First-principles data

When Sr2ZnNAs (space group P2_1/m, #11) is calculated with HSE06, the V/N is 22.8 Å^3/atom.

When MgNiSi3 (space group I4mm, #107) is calculated with r2SCAN-L, the electronic density of states near the Fermi level (within about 0.4 eV) is 0.332 states/eV per atom.

We ran PBEsol+DMFT on Cs2MnSnTe4(001) surface (space group Fddd, #70) (6.3 Å film) and found that its maximum dynamically screened moment of a d shell in the paramagnetic state is 4.764 Bohr magnetons and its max. instantaneous d moment is 4.790 Bohr magnetons.

We ran HSE06 on the (001) surface of CsI2Br (space group Pnma) (14.5 Å film) and found that its surface formation energy is 0.06 J/m^2.

When a neutral O vacancy (site 3 of 3) in Sr3Mn2O7 (space group I4/mmm) (48-atom cell) is calculated with r2SCAN (remark: not the ground state), the mean outward displacement of first-shell atoms from the defect site is 0.059 Å and the maximum host-atom displacement is 0.184 Å.

We ran optB88-vdW on a (001)-oriented film of Ti3SiC (about 12 Å thick (on the ordered crystal's own axes)) and found that its E_vac − E_F is 3.98 eV.

We ran r2SCAN on the (101) surface of Nb5Al3 (space group I4/mcm) (6.8 Å film) and found that its electronic density of states near the Fermi level (within about 0.2 eV) is 0.823 states/eV per atom.

When MoPt2Cu (space group P4/mmm, #123) is calculated with LDA, the calculated energy gap is 0.00 eV.

When Ag2MnCr2S6 (space group C2/m, #12) is calculated with WC (remark: doubtful: the gap is so narrow that the bands may be inverted), the CBM effective mass is 0.56 mₑ.

We ran r2SCAN+D3(BJ)-ATM on a neutral Ba vacancy in Ba2GaNbO6 (space group P4/mmm) (30-atom cell, from the pure elements) (remark: doubtful: it includes the strain energy of another functional's geometry) and found that its energy of formation is 9.66 eV.

When Sc2Ge(001) surface (space group P4/nmm, #129) (22.3 Å film) is calculated with HSE06 (remark: doubtful: it includes the strain energy of another functional's geometry), the surface formation energy is 0.99 J/m^2.

When RbBr2Cl (space group Cm, #8) is calculated with r2SCAN (remark: doubtful), the direction-averaged hole mass m_h (harmonic mean) is 2.203 mₑ.

When a neutral Te vacancy (3-fold site) in Sb4SSe3Te2 (space group Cm) (30-atom cell) is calculated with LAK (remark: doubtful: the cells may differ in a second way, such as a distortion that only some of them made, so their differences needn't come from the stated change), the calculated largest gap near E_F is 0.482 eV and the calculated energy gap between occupied and unoccupied states is 0.482 eV.

Measurements on NbB (Cmcm) find a work function of 3.58 eV (extrapolated to 0 K from linear high-temperature dependence). We ran LDA on CrB-type NbB(100) surface (space group Cmcm, #63) (9.8 Å film) and found that its E_vac − E_F is 4.26 eV.

When anti-K2NiF4-type K4OBr2(100) surface (5.1 Å film) is calculated with HSEsol+SOC, the calculated E_g (direct) is 2.321 eV.

When ZrCu2Ga (space group Fm-3m, #225) is calculated with LDA, the electronic density of states near the Fermi level (within about 0.4 eV) is 0.305 states/eV per atom.

When a neutral Sc vacancy in CaScSb (space group P4/nmm) (24-atom cell) is calculated with HSE06, the electronic density of states near the Fermi level (within about 0.4 eV) is 0.520 states/eV per atom.

When Sr6N2OF3 (space group C2/m) is calculated with AM05, the E_f is -2.29 eV atom⁻¹.

When V5Cr4 (space group I4/mmm, #139) is calculated with mBEEF, the electronic density of states near the Fermi level (within about 0.2 eV) is 0.936 states/eV per atom.

We ran PBEsol on GaAlAs2 (space group Imm2, #44) and found that its V/N is 18.5 Å^3/atom.

As measured, AgC4NH3I (P-1) has an optical gap of 2.92 eV (powder, diffuse reflectance). When AgC4NH3I (space group P-1, #2) is calculated with LDA, the calculated largest gap near E_F is 1.452 eV and the calculated energy gap between occupied and unoccupied states is 1.452 eV.

We ran r2SCAN+SOC on the (101) surface of MoCuAl4 (space group P4/mmm) (16.9 Å film) and found that its calculated energy gap is 0.00 eV.

When MgRhSi2 (space group Cmcm, #63) is calculated with PBEsol, the V/N is 15.0 Å^3/atom.

When ScPtAgIn(110) surface (space group F-43m, #216) (11.6 Å film) is calculated with r2SCAN, the surface formation energy is 1.15 J/m^2.